crystal; symmetry; case; theory; remark; result; experiment
monoclinic ordered Sn0.5Si0.3Ge0.2; Cm; -; rMS-RPBEl; -; N(E) within ~0.2 eV of E_F 0.038 states/eV per atom; -
orthorhombic PtAg3Cu4; Pmm2; (100) biaxial strain, ε_∥ = +1.5%, ε_⊥ = 0; PBEsol; -; "N(E) within ~0.2 eV of E_F 0.250 states/eV per atom; strain energy 5.640 meV/atom; average in-plane stress (tensile positive) 4.518 GPa"; -
tetragonal MnFe8Pt3Pd4; P4mm; -; PBEsol; -; net magnetization 1.77 μB per atom; -
CoIn2; Fm-3m; -; OFR2; -; "N(E) within ~0.2 eV of E_F 0.789 states/eV per atom; mean Fermi speed 5.224 10⁵ m/s"; -
tetragonal Co3Ni5; P4/mmm; -; HSE12s; -; "N(E) within ~0.2 eV of E_F 0.355 states/eV per atom; DOS spin polarization near E_F -36.45 %; max. atomic spin moment m_s 2.282 μB"; -
Y2Mn2Ga2B; C2/m; -; r²SCAN; -; V/N 16.7 Å³ per atom; -
tetragonal ordered Nb0.75Ta0.25Mo; P4/mmm; -; HSE06; -; theoretical VBM–CBM gap 0.00 eV; -
C22H12N2O2S; P-1; at 1 GPa; rVV10; doubtful; effective mass of electrons 4.60 mₑ; -
orthorhombic CaAgSb; Pnma; under biaxial strain of +0.5% in the (001) plane; PBEsol; -; "optical reflectance for 589 nm light 48.30 %; refractive index at 589 nm 4.560; imaginary part of the refractive index at 589 nm 2.091; refractive index at 193 nm 1.262; imaginary part of the refractive index at 193 nm 1.828"; -
Hf6InBi; Pm-3; on the lattice of Ti6InBi; PBEsol; -; bulk modulus K 234 GPa; -
fcc iridium; Fm-3m; under biaxial strain of -3% in the (110) plane; MN12-SX; -; theoretical VBM–CBM gap 0.00 eV; unstrained Ir (fcc, Fm-3m): band gap 0 eV (a metal, no gap)
Al2Ga2S5Se; C2; +1.5% biaxial strain in the (001) plane; HSE06; -; "longest Se bond length in the first coordination shell 2.576 Å; relative change in the (001) interplanar spacing -0.944 %"; -
MoSSe; -; free-standing 2D crystal; GFN1-xTB (tight binding); -; average in-plane Young's modulus of the sheet 76.30 N/m; -
trigonal silver gallium sulfide; P3m1; under uniaxial strain of +1.5% in the [11-20] direction; SCAN+rVV10; -; V/N 18.7 Å³ per atom; unstrained AgGaS2 (I-42d): volume 21.15 Å³/atom (diffraction)
Au2In4Pb; I4mm; -; LDA; -; N(E) within ~0.2 eV of E_F 0.452 states/eV per atom; -
rhombohedral Fe6IrSi; R-3m; -; HSE12; -; "N(E) within ~0.2 eV of E_F 0.145 states/eV per atom; DOS spin polarization near E_F 49.63 %; max. atomic spin moment m_s 3.412 μB"; -
monoclinic Ca4HfPtO8; P2/m; -; r²SCAN; -; "shortest Hf nearest-neighbour distance 2.052 Å; longest Hf bond length in the first coordination shell 2.122 Å"; -
CrRu2Ir6; C2/m; +1.6% biaxial strain in the (001) plane, other dimensions held; HSE06; -; N(E) within ~0.2 eV of E_F 0.690 states/eV per atom; -
cubic LiGaC4N4; P-43m; -; PET-OMAD-S+D3(BJ) (machine-learned potential); -; "polycrystalline longitudinal sound velocity 4.739 km s⁻¹; transverse wave speed c_T in a polycrystalline solid 1.179 km s⁻¹; elastic Debye temperature θ_D 147.0 K"; -
orthorhombic ScMnIr; Imma; -; PBEsol; -; formation energy per atom -0.64 eV atom⁻¹; -
cubic LaAu5; F-43m; -; vdW-DF-C09; -; "N(E) within ~0.2 eV of E_F 0.486 states/eV per atom; G_VRH 44.03 GPa; E_VRH 120.6 GPa; C11 207.3 GPa; C12 126.4 GPa; C44 46.60 GPa"; -
tetragonal LaMnSiN; P4/nmm; under uniaxial strain of -1.2% in the [001] direction; r²SCAN; doubtful; "μ_orb of the most magnetic element 0.015 μB; strain energy 1.561 meV/atom; longitudinal stress in uniaxial tension (+) or compression (−) -2.466 GPa"; -
cubic CrAu3; Pm-3m; under biaxial strain of -2% in the (001) plane; r²SCAN; doubtful; strain energy 4.913 meV/atom; -
Pt7Ge; Fm-3m; -; PBEsol; -; "Poisson's ratio (Hill) 0.398; polycrystalline longitudinal sound velocity 4.117 km s⁻¹; transverse wave speed c_T in a polycrystalline solid 1.694 km s⁻¹; elastic Debye temperature θ_D 231.2 K"; -